Simulation summary

Compound & Space group & Case & Method & Remark & Result & experiment \\
\hline
ordered PtS0.5Se1.5 & P1, #1 & - & r2SCAN+rVV10 & - & average DOS within approximately ±0.4 eV of the Fermi level 0.177 states/eV per atom & - \\
face-centered cubic Ni & - & - & DFT-PBEsol & - & c12 183.7 GPa; c44 152.3 GPa; largest local spin magnetic moment μ_spin 0.708 Bohr magnetons; ħω_p (directional average) 7.409 eV; direction-averaged ρλ 3.874 10⁻¹⁶ Ω m²; Poisson's ratio νH in the Hill approximation 0.292 & C12 = 147.3 GPa (fcc), C44 = 123.5 GPa (single crystal, 298 K), ordered moment = 0.6 μB (for Ni, reduced to saturation at 0 K), plasma energy = 4.88 eV (Drude fit by eye to infrared optical constants), Poisson's ratio = 0.3 (fcc, 298 K); Ni (Fm-3m): product of resistivity and mean free path = 18.3 10⁻¹⁶ Ω m² (film, 295 K, by Fuchs' model, Fuchs-Sondheimer fit of resistivity against thickness) \\
ordered Hf0.5Ti0.5O2 & I-4m2, #119 & - & DFT (LDA) & - & V/N 12.3 Å3/atom & - \\
La2Si2O7 & Cmc21, #36 & keeping the La2Ti2O7 lattice & DFT-PBEsol & - & avg. NN distance rNN 1.865 Å; mean first-shell distance ⟨R⟩ for the Si site 1.883 Å & - \\
HfO2 & - & free-standing 2D crystal & DFT-PBEsol & - & VBM depth below vacuum 8.11 eV & - \\
YAl2N3 & Cmc21, #36 & -1% [010] uniaxial strain & SevenNet-0+D3(BJ) (machine-learned potential) & - & strain-induced change in total energy 0.580 meV/atom; uniaxial stress (tension positive) -1.496 GPa & - \\
K3Ca2SbO6 & Fddd, #70 & -3.6% [010] uniaxial strain & DFT-PBEsol & - & distance from calcium to the furthest atom in its first coordination sphere 2.470 Å; ⟨ε⊥⟩ 0.982 % & - \\
TlGaTe2 & I4/mcm, #140 & -3% [001] uniaxial strain & MACE-MPA-0 (machine-learned potential) & - & V/N 32.2 Å3/atom & unstrained TlGaTe2 (I4/mcm): volume = 30.48 Å³/atom (diffraction) \\
WCoNiPdSi8 & R3m, #160 & - & PET-OMat-S (machine-learned potential) & - & bulk modulus B 149 GPa & - \\
Sb2O3 & Pccn & - & SevenNet-0+D3(BJ) (machine-learned potential) & - & V/N 16.2 Å3/atom & volume = 16.50 Å³/atom (diffraction) \\
V2Se5 & Cmmm & - & DFT-PBEsol & - & ΔHf -0.28 eV atom⁻¹ & - \\
B2 CoFe & Pm-3m & - & DFT-PBE & - & c12 153.0 GPa; c44 131.9 GPa; largest local spin magnetic moment μ_spin 2.811 Bohr magnetons; Poisson's ratio νH in the Hill approximation 0.289; vL (polycrystal) 6.169 km s⁻¹; vt (polycrystal) 3.361 km s⁻¹ & ordered moment = 3.05 μB (ordered CsCl type, for Fe, approximate) \\
ordered Cd0.5Mg0.5Te & P-4m2, #115 & - & DFT-PBEsol & - & density ρ 4.808 g/cm³; avg. NN distance rNN 2.793 Å; cell parameter a 4.585 Å; cell length c 6.439 Å; mean Mg-site bond distance (CN = 4) 2.786 Å & - \\
Ge2Si5C5 & P3m1, #156 & at p = 1 GPa & rev-vdW-DF2 & doubtful: this method may have relaxed the cell to another structure than the given one & V/N 12.7 Å3/atom & - \\
NiCuAl2 & P4mm, #99 & - & PET-OMat-S (machine-learned potential) & - & ΔHf -0.33 eV atom⁻¹ & - \\
GaAlS3 & Cc, #9 & -0.75% equibiaxial strain in (001) & PBE0@PBE & - & computed band-gap energy 4.10 eV & - \\
ordered InP0.625As0.375 & Pm, #6 & - & GFN1-xTB (tight binding) & - & V/N 27.1 Å3/atom & - \\
BaAl4 & I4/mmm, #139 & (001)-plane biaxial strain: +4.5%, cell clamped out of plane & PBE+D3 & - & minimum optical phonon frequency ω_min at the Γ point (imaginary modes negative) 65.46 1/cm & - \\
Ta2V3CN4 & P3m1 & +2.4% biaxial strain in the (10-10) plane & DFT-PBEsol & - & average DOS within approximately ±0.2 eV of the Fermi level 0.401 states/eV per atom & - \\
Pb6SSe2Te3 & C2 & +2.4% biaxial strain in the (100) plane, other dimensions held & SevenNet-l3i5 (machine-learned potential) & - & strain-induced change in total energy 6.559 meV/atom; mean biaxial stress (tension positive) 1.263 GPa & - \\
vysotskite (PdS) & P42/m & at 12 GPa & DFT-r2SCAN & - & cell parameter a 6.295 Å; cell length c 6.486 Å; density ρ 7.158 g/cm³; avg. NN distance rNN 2.280 Å; shortest center-to-vertex distance in the S coordination polyhedron 2.277 Å; distance from sulfur to the furthest atom in its first coordination sphere 2.308 Å & PdS (P42/m) at ambient pressure: density = 6.6 g/cm³ (298 K); PdS (tetragonal, P42/m) at ambient pressure: a = 6.43, c = 6.63 Å \\
HfGeO4 & P-421m, #113 & - & PW91 & doubtful: it includes the strain energy of another functional's geometry & ΔHf -2.49 eV atom⁻¹ & - \\
Cu2PbO2 & C2/c, #15 & - & SCAN & - & V/N 14.9 Å3/atom & volume = 15.08 Å³/atom (diffraction) \\
Y2GeSiO7 & Cm & +2% biaxial strain in the (001) plane, other dimensions held & DFT-PBEsol & - & computed band-gap energy 4.23 eV & - \\
zinc-blende CdTe & - & - & DFT-PBE & - & density ρ 5.497 g/cm³; avg. NN distance rNN 2.866 Å; cell parameter a 6.619 Å; mean Te-site bond distance (CN = 4) 2.866 Å & density = 5867 kg/m³ (sphalerite), a = 6.481 Å \\
Li2AuGa & F-43m & - & PET-OMAD-S (machine-learned potential) & - & V/N 14.4 Å3/atom & volume = 14.81 Å³/atom (diffraction) \\
ordered Ta0.5Nb0.5N & Imm2, #44 & - & DFT-PBE & doubtful & mean clamped-ion dielectric constant 23.20; n∞ (orientational average) 4.817 & - \\
Li2Be2CTe & P4mm & - & PBE+D3 & - & average DOS within approximately ±0.2 eV of the Fermi level 0.166 states/eV per atom & - \\
zinc-blende AlP & - & - & DFT-PBEsol & - & Poisson's ratio νH in the Hill approximation 0.275; calculated Vickers hardness (empirical relation) 6.949 GPa; vL (polycrystal) 7.931 km s⁻¹; vt (polycrystal) 4.422 km s⁻¹; Debye temperature from elastic constants 536.1 K & microindentation hardness = 5.5 GPa, Debye temperature = 687 K (300 K) \\
In6P5As & C222 & -2.4% biaxial strain in the (001) plane & PET-MAD-S 1.6 (machine-learned potential) & - & V/N 25.6 Å3/atom & - \\
ZrGe2 & Fddd & - & PET-OMAD-S (machine-learned potential) & - & V/N 17.6 Å3/atom & ZrGe2 (Cmcm): volume = 17.78 Å³/atom (diffraction) \\
tetragonal ZrAl3 & - & - & DFT-PBEsol & - & average DOS within approximately ±0.2 eV of the Fermi level 0.268 states/eV per atom & - \\